Calculated properties

According to Boltzmann equation in r²SCAN, rhombohedral Ba3Lu4O9 [R3] has a ratio of coherence conductivity κc to total lattice thermal conductivity κL at 300 K (BTE with the r2SCAN functional) of 33.68 %, a max-to-min anisotropy ratio of the phonon thermal conductivity at 300 K from r²SCAN BTE calculations of 1.10, a κ_lat along the lowest-conductivity axis (T = 300 K, BTE, r²SCAN) of 1.48 W/(m·K), a mean relative spectral width of the phonon modes at 300 K from Boltzmann transport theory at the r²SCAN level of 5.90 % and an orientationally averaged κ_lat at 300 K from r2SCAN of 1.53 W/(m·K).

At the r²SCAN level, tetragonal Y5GaS4 [I4/m] shows an intrinsic resistivity at 300 K of 26.2 μΩ-cm.

According to r²SCAN, orthorhombic Ca2Pt2Cu [Immm] has a theoretical band gap of 0.00 eV.

At the r²SCAN level, PbAl2O4 [Ama2] shows a V/N of 14.2 Å^3/atom. In the lab, it shows a volume of 14.14 Å³/atom (diffraction).

According to r²SCAN, tetragonal Zr2Zn2Al [I4/mmm] has a current spin polarization (I_maj − I_min)/(I_maj + I_min) of 0.00 %, a lowest intraband plasma frequency over all polarization directions of 2.66 eV, a highest Drude plasma frequency along any direction of 4.85 eV, an electron mean free path–resistivity product λρ_0 of 13.8 10⁻¹⁶ Ω m², a ρλ along the best axis of 10.5 10⁻¹⁶ Ω m² and a resistivity–mean free path product along the least favorable axis of 37.0 10⁻¹⁶ Ω m².

According to r²SCAN, Y2CTe [P63/mmc] has a mass density of 5.86 g/cc, an energy relative to competing phases of -33 meV atom⁻¹, a cohesive energy of 5.63 eV per atom and a DOS at the Fermi level of 0.09 per eV per atom.

According to r²SCAN, the hexagonal ZrNi3Ga2 (0001) surface [P63/mmc] has a specific surface energy of 1.73 J/m2.

According to r²SCAN, rhombohedral Sc2InS [R-3m] has an electron–phonon coupling constant times mean square phonon energy (r2SCAN, including any spin–orbit correction) of 147 meV² and a logarithmically averaged phonon energy ħω_log of 14.4 meV.

According to r²SCAN+rVV10, the (10-1) surface of Bi2ScS4Br [P21/m] has a specific surface energy of 0.20 J/m2.

According to a learned potential, at 300 K with vibrations, on a structure that the potential relaxed and DFT didn't, cubic ZnIn5O8 [F-43m] has a volume at 300 K from a machine-learned potential including vibrational effects of 13.31 Å^3/atom.

At the r²SCAN level, chalcopyrite-type NaPN2 shows a shear modulus of elasticity of 93 GPa and an E of 229 GPa.

At the Boltzmann equation in the hybrid HSE06 level, cubic BAs [F-43m] shows a relative coherence contribution to the lattice thermal conductivity at 300 K (BTE, HSE06) of 0.00 %, a ratio of κL along the most conductive direction to that along the least conductive at 300 K (Boltzmann transport, HSE06) of 1.00, a lattice thermal conductivity along the least conductive direction at 300 K (BTE, HSE06) of 1572.22 W/(m·K), a mean relative phonon linewidth at 300 K (BTE, HSE06) of 0.00 % and a directionally averaged HSE06 κL at 300 K of 1572.20 W/(m·K). When BAs (F-43m) is measured, the thermal conductivity is 1300 W/(m K) (zincblende, single crystal, 298 K).

At the HSE06 level, rhombohedral mercury(II) arsenate (Hg3(AsO4)2) [R-3m] shows a theoretical band gap of 1.42 eV.

According to r²SCAN+rVV10, orthorhombic K2CuP [Cmcm] has a formation energy from the elements of -0.43 eV per atom.

At the r²SCAN level, the orthorhombic La3HgO2 (013) surface [Immm] shows a work function φ of 2.60 eV.

At the a calculation of effective masses (r²SCAN on HSE06's structure, without spin-orbit coupling) level, orthorhombic TiSn3O8 [Immm] shows a magnitude of the exchange splitting of the conduction band edge of 0.00 eV, an energy of the next band above the CBM at the same k-point, relative to the CBM of 1.21 eV, a smallest energy separation to the next band among states near the valence band maximum of 0.54 eV, a minimum eigenvalue of the hole effective-mass tensor of 1.50 m0, an effective hole mass mh* along the direction of largest mass of 2.04 m0 and an abs(Ev↑ − Ev↓) of 0.00 eV.

At the r²SCAN level, the (110) surface of NiTaO4 [P2/c] shows a specific surface energy of 1.10 J/m2.

At the AMSET without the carriers' screening of phonons (r²SCAN's bands fitted to HSE06's, with spin-orbit coupling) level, chalcopyrite MgSnAs2 shows an n-type carrier mobility at 300 K computed with AMSET of 1656 cm2/V·s, an n-type PF_max at 300 K calculated with AMSET of 6.1 μW/(cm K²), a thermoelectric power from AMSET for 10¹⁹ electrons/cm³ at 300 K of -76 μV K⁻¹, a maximum n-type thermoelectric figure of merit at 300 K for an assumed κL of 0.16, an electron mobility μe at 300 K along the second-highest-mobility axis (AMSET) of 1581 cm2/V·s and an inverse electron lifetime due to polar phonons in the impurity-free crystal at 300 K of 9.6 per ps.

According to r²SCAN+rVV10, tetragonal Mg2SnSiAs4 [I-4] has a magnetic moment per atom of 0.00 μ_B/atom.

At the HSE06 level, brownmillerite Sr2In2O5 shows a theoretical lowest direct bandgap of 2.36 eV, a theoretical band gap including spin-orbit coupling of 2.35 eV, a mass density of 5.75 g/cc and an energy relative to competing phases of 28 meV atom⁻¹.

According to r²SCAN+rVV10, the tetragonal NaAlTe2 (100) surface [I4/mcm] has a specific surface energy of 0.26 J/m2.

According to r²SCAN+rVV10, ZnIn2Te4 [I-4] has a V/N of 33.4 Å^3/atom.

According to r²SCAN, orthorhombic ScZr2N2 [Immm] has a smallest principal value of the phonon-limited resistivity tensor at 300 K of 29.86 μΩ-cm.

According to G0W0 from PBEsol, orthorhombic Au4In3Sn [Pmm2] (start: PBEsol) has a PBEsol+G0W0 quasiparticle lifetime of electrons 2 eV above the Fermi level of 14.0 fs, an inelastic mean free path λ for electrons at 2 eV from one-shot GW with a PBEsol starting point of 15.5 nm, a τh at 2 eV (G₀W₀, PBEsol starting point) of 14.4 fs, a hole λ_inel (2 eV, G₀W₀ on PBEsol) of 12.0 nm and an inelastic mean free path λ for electrons at 5 eV from one-shot GW with a PBEsol starting point of 2.6 nm.